Simulation summary

## Al6 B1 Ga1 P8 (F-43m, #216)
GGA-PBEsol results
remark: doubtful
orientationally averaged electronic relative permittivity εr,∞: 9.200
mean long-wavelength refractive index: 3.033

## ordered Cs₃OI₀.₅Cl₀.₅ (P-6m2, #187), (11-20) face, thickness t = 16.2 Å
GGA-PBE results
ionization potential: 2.38 eV

## S2 Ti1 (Pca2₁, #29)
HSE03 results
calculated energy band gap: 0.89 eV
expt.: S2 Ti1 (P-3m1): band gap = 0.2 eV (approximate, degenerate semiconductor)

## SiSn (P-6m2), (0001) surface, 21.1 Å film, hydrogen-capped
RPBE results
EA: 3.94 eV

## HfSSe (P3m1), sheet, 1 layer
PET-OMAD-S+D3(BJ) (machine-learned potential) results
cleaving energy: 0.67 J/m^2

## Br6 Cd1 Ge1 (R3, #146), 2D form, 1 monolayer
DFT-LDA results
EA: 5.44 eV

## Zr2CN (P4/mmm), neutral N vacancy, 32-atom cell
r²SCAN results
average outward movement of the atoms coordinating the defect site: 0.091 angstrom
largest displacement magnitude among host-lattice atoms: 0.097 angstrom

## S1 Se1 Sn3 Te1 (P3m1, #156), (11-20) face, thickness t = 4.2 Å
GGA-PBEsol results
ionization potential: 4.79 eV

## Co2 Cu1 (P2/m, #10), (0 0 1) face, thickness t = 6.1 Å
GGA-PBEsol results
D(E) averaged from about 0.2 eV below to about 0.2 eV above EF: 1.007 states/eV per atom
spin polarization near the Fermi level: -68.55 %
largest atomic spin magnetic moment: 1.754 μ_B

## ordered Sc₀.₅In₀.₂₅Al₀.₂₅N (C2/m, #12), gallium-for-aluminum substitution, substituted fraction x = 1/4
GGA-PBE results
a-axis length: 10.37 angstrom
lattice parameter b: 3.189 angstrom
unit cell dimension c: 5.542 angstrom
average of the 6 shortest interatomic distances from the doping site: 2.216 angstrom
relative variation of the volume per atom: 0.730 %

## Al3 Cu2 Ir2 Pt1 (Cmm2, #35)
GGA-PBE results
D(E) averaged from about 0.4 eV below to about 0.4 eV above EF: 0.384 states/eV per atom

## ordered NbS₁.₅Te₀.₅ (Pmn2₁, #31), neutral hydrogen interstitial, 24-atom supercell
vdW-DF-cx results
D(E) averaged from about 0.4 eV below to about 0.4 eV above EF: 0.590 states/eV per atom

## Si5 Sn2 (R3m, #160), neutral silicon-on-tin antisite (site 1 of 4), 42-atom supercell
r²SCAN results
average outward movement of the atoms coordinating the defect site: -0.179 angstrom
largest displacement magnitude among host-lattice atoms: 0.180 angstrom

## Se1 Zn1, (1 1 0) face, thickness t = 6.0 Å
PBEsol+D3(BJ) results
calculated energy band gap: 2.07 eV
expt.: Se1 Zn1 (F-43m): band gap = 2.7 eV (p-type)

## B1 C1 Cu1 Ru1 (Amm2, #38), (0 1 0) face, thickness t = 7.0 Å
r²SCAN results
WF: 4.82 eV

## Li2SiO3 (Cmc21), (110) surface, 14.0 Å film
r²SCAN results
EA: 1.05 eV

## TiTaAg3Al3 (Pmm2), neutral Al-on-Ti antisite, 32-atom cell, from the pure elements
r²SCAN results
remark: doubtful: it includes the strain energy of another functional's geometry
ΔEf: -0.19 eV

## CdZnSe2 (Cm), (010) surface, 10.3 Å film
GGA-PBEsol results
⟨dNN⟩: 2.460 angstrom
film thickness t from the outermost nuclear positions: 8.818 angstrom
minimum atomic pair distance r_min: 2.367 angstrom

## libethenite (HCu₂PO₅), nitrogen-for-oxygen substitution (site 2 of 4), substituted fraction x = 1/20
GGA-PBE results
largest atomic spin magnetic moment: 0.652 μ_B

## C2 Ta1 V1 (R-3m, #166), (10-10) face, thickness t = 5.2 Å
GGA-PBE results
D(E) averaged from about 0.2 eV below to about 0.2 eV above EF: 0.490 states/eV per atom

## alpha-PbO2-type GeO₂ (Pbcn, #60)
rigid-ion Morse (force field) results
average volume per atom: 9.3 Å³/atom
expt.: GeO2 (P42/mnm): volume = 9.22 Å³/atom (diffraction)

## Ga2 N1 P1 (R3m, #160), (11-20) face, thickness t = 3.5 Å
GGA-PBEsol results
⟨dNN⟩: 1.959 angstrom
film thickness t from the outermost nuclear positions: 2.660 angstrom
minimum atomic pair distance r_min: 1.844 angstrom

## AlB2-type CrB₂ (P6/mmm, #191), neutral missing chromium atom, in the boron-rich limit, using a cell of 24 atoms
r²SCAN results
remark: doubtful: it includes the strain energy of another functional's geometry
ΔEf: 0.39 eV

## Cd6 S3 Se1 Te2 (P3m1, #156), manganese-for-cadmium substitution (site 6 of 6), substituted fraction x = 1/18
GGA-PBEsol results
a-axis length: 4.285 angstrom
unit cell dimension c: 21.09 angstrom
average of the 4 shortest interatomic distances from the doping site: 2.473 angstrom
relative variation of the volume per atom: -0.902 %